First-principles data

## Mg2PbI3Br3 [Pm, no. 6]
rVV10 results
remark: doubtful: it includes the strain energy of another functional's geometry
ΔH_mix relative to PbMg2I6 (R3m) and PbMg2Br6 (R3m): 7.908 meV atom⁻¹

## ordered Ge0.375Sn0.375Si0.25 [Cm, no. 8]
GGA-PBEsol results
average DOS within approximately ±0.4 eV of the Fermi level: 0.104 states/eV per atom

## RbCsSCl6 [F-43m, no. 216], selenium replacing sulfur, 1 in 4
GGA-PBE results
remark: doubtful: it includes the strain energy of another functional's geometry
ΔE_sub: -1.22 eV

## ordered In0.25Al0.25Ga0.5As0.75Sb0.25 [Cm, no. 8]
HSE results
remark: doubtful: it includes the strain energy of another functional's geometry
ΔH_mix relative to InGa3As3Sb (Cm) and InAl3As3Sb (Cm): 10.31 meV atom⁻¹

## (100) cobalt monoboride surface [Pnma, no. 62], 10.2 Å film
GGA-PBE results
remark: doubtful: it includes the strain energy of another functional's geometry
specific surface energy: 3.04 J/m^2

## (001) theta-aluminium oxide surface [C2/m, no. 12], 16.3 Å film
rigid-ion Morse (force field) results
specific surface energy: 2.47 J/m^2
experiment: Al2O3 (phase not stated): mean surface energy = 0.9 J/m²

## MoTiLi2O6 [R3, no. 146]
PET-MAD-S 1.6+D3(BJ) (machine-learned potential) results
average volume per atom: 9.9 Å3/atom

## (11-20) ordered Cd0.4Zn0.6S0.8Te0.2 surface [R3m, no. 160], 8.1 Å film
GGA-PBE results
average nearest-neighbor distance: 2.393 Å
extent of the slab's atomic coordinates along the surface normal: 7.636 Å
shortest nearest-neighbor distance: 2.276 Å

## MgZnSe2 [R-3m], neutral Se interstitial, 28-atom cell, from the pure elements
r²SCAN results
E_f: 1.83 eV

## thortveitite-type indium pyrosilicate, neutral oxygen vacancy (site 1 of 3), 33-atom cell, from the pure elements
SevenNet-l3i5+D3(BJ) (machine-learned potential) results
E_f: 5.18 eV

## cubic strontium titanium oxide
r²SCAN results
average volume per atom: 12.0 Å3/atom
experiment: volume = 11.91 Å³/atom (diffraction)

## zinc-blende InP [F-43m], (110) surface, 4.2 Å film
HSE06@PBE results
calculated minimum direct energy gap: 2.513 eV
experiment: bulk InP (zinc-blende, F-43m): band gap = 1.29 eV